MACE-MPA-0 (machine-learned potential) run on cubic LiLu4AlTe8 [F-43m] (remark: without LO-TO splitting) finished: top zone-centre optical mode = 297 cm^-1
PET-OMat-S+D3(BJ) (machine-learned potential) run on 1T-tin(IV) selenide, +2.25% uniaxial strain along [11-20] finished: E(ε) − E(0) = 2.248 meV per atom, uniaxial stress σ (positive in tension) = 1.307 GPa
PBEsol run on rhombohedral In2Ga3N5 [R3m], -3.6% biaxial strain in the (0001) plane finished: strain component in the direction normal to (0001) = 1.923 %
MACE-MPA-0 (machine-learned potential) run on orthorhombic NbV2Si6 [C222] finished: average volume per atom = 13.3 Å3/atom
PBE+D3(BJ) run on rhombohedral SbNbC2 [R3m] finished: orientationally averaged effective hole mass (harmonic average) = 0.474 mₑ
PBE run on monoclinic PbGe3Si2N8 [Pm], -1.2% uniaxial strain along [010] finished: E(ε) − E(0) = 2.029 meV per atom, uniaxial stress σ (positive in tension) = -4.121 GPa
rigid-ion Morse (force field) run on monoclinic Sn3SiO8 [P2], +1% uniaxial strain along [100] finished: E(ε) − E(0) = 0.813 meV per atom, uniaxial stress σ (positive in tension) = 2.390 GPa
PBE run on WMoO6, sheet finished: orientationally averaged effective hole mass (harmonic average) = 1.238 mₑ
PBE run on triclinic Na7LiB4O10 [P1] finished: a = 6.437 Å, unit-cell parameter b = 6.524 Å, c-axis lattice parameter = 6.711 Å, ρ_calc = 2.421 g/cm³, mean nearest-neighbour (NN) spacing = 1.708 Å
WC run on monoclinic GaAl [Cm], +2.25% shear strain between [001] and [010] finished: density of states within about 0.2 eV of the Fermi energy = 0.391 states/eV per atom, E(ε) − E(0) = 0.762 meV per atom, shear stress σs = 0.560 GPa
PBEsol run on tetragonal CsLu2CAs [P4mm] finished: frequency of the lowest Γ-point optical mode (negative values denote imaginary frequencies) = 44.14 cm^-1
r2SCAN+rVV10 run on rhombohedral bismuth [R-3m], at 6 GPa finished: calculated band gap = 0.00 eV; vs observed: Bi (R-3m) at ambient pressure: smallest direct gap = 0.01 eV (semimetal, gap at L point, approximate)
GFN1-xTB (tight binding) run on SnSiGe2 [P3m1], +2% biaxial strain in the (0001) plane finished: frequency of the lowest Γ-point optical mode (negative values denote imaginary frequencies) = 43.69 cm^-1
SCAN run on orthorhombic HfGeSi2O8 [Pmmm] (remark: doubtful: it includes the strain energy of another functional's geometry) finished: ΔHf = -2.72 eV per atom
mBJ run on SnGeSi2O8 [Immm], at 12 GPa finished: orientationally averaged effective hole mass (harmonic average) = 1.500 mₑ
PBE run on tetragonal hafnium dioxide [I4/m], on the lattice of TiO2 finished: calculated direct gap Eg,dir = 5.196 eV; vs observed: unstrained HfO2 (monoclinic, P21/c): smallest direct gap = 5.61 eV (powder, 300 K, diffuse reflectance)
PET-OMAD-S (machine-learned potential) run on rhombohedral InGaAsBi [R3m], on the lattice of InGaAsSb finished: elastic stiffness c44 = 16.29 GPa, νH = 0.346, longitudinal acoustic velocity (polycrystalline average) = 3.505 km/s, speed of sound (shear waves, polycrystal) = 1.702 km/s, ΘD (elastic) = 186.7 K
r2SCAN run on tetragonal Hf2Ge [I4/mcm], -1.5% biaxial strain in the (100) plane (remark: doubtful) finished: E(ε) − E(0) = 8.730 meV per atom
PBEsol run on hexagonal HfSiC2 [P63mc] finished: average volume per atom = 12.9 Å3/atom
PBEsol run on vanadium disulfide, two-dimensional crystal finished: work function φ = 5.51 eV
WC run on alpha-quartz silicon dioxide [P3221], +0.5% biaxial strain in the (0001) plane finished: calculated direct gap Eg,dir = 6.204 eV; vs observed: unstrained SiO2 (P42/mnm): optical gap = 8.75 eV (single crystal, 290 K, optical absorption threshold)
MACE-MPA-0 (machine-learned potential) run on monoclinic potassium niobium oxide [C2/m] finished: relative energy vs. the R3m polymorph = 85.84 meV per atom
PET-OMat-S (machine-learned potential) run on cubic Ag2MnSn [Fm-3m] finished: ΔHf = 0.15 eV per atom
rVV10 run on Ge2Ga2O5 [P-3m1] (remark: without LO-TO splitting) finished: top zone-centre optical mode = 472 cm^-1
MACE-MPA-0 (machine-learned potential) run on trigonal InAl3N4 [P3m1], -0.5% biaxial strain in the (0001) plane finished: average volume per atom = 11.8 Å3/atom
PBE+D3(BJ) run on monoclinic HfZrCl8 [P2] finished: average volume per atom = 27.4 Å3/atom
HSE06 run on trigonal PbCdS2 [P3m1], at 0.5 GPa finished: calculated direct gap Eg,dir = 2.603 eV
PBE run on monoclinic In5S5Cl [P21/m], +0.75% biaxial strain in the (001) plane (remark: doubtful: the k-points may have missed a band edge, or a crossing of bands) finished: CBM effective mass = 0.47 mₑ
PBE run on CdHgSe2 [P-4m2], +1% biaxial strain in the (001) plane finished: average volume per atom = 30.4 Å3/atom
PBE run on orthorhombic Mn5FeSn2 [Amm2], -1.2% biaxial strain in the (010) plane finished: average volume per atom = 13.6 Å3/atom
PBE run on orthorhombic Na4TiP2O9 [Cmme], +2% uniaxial strain along [001] finished: calculated band gap = 2.79 eV
LAK run on orthorhombic MnPdPtNi [Pmmm], at 16 GPa finished: magnetic moment per atom = 1.32 μ_B/atom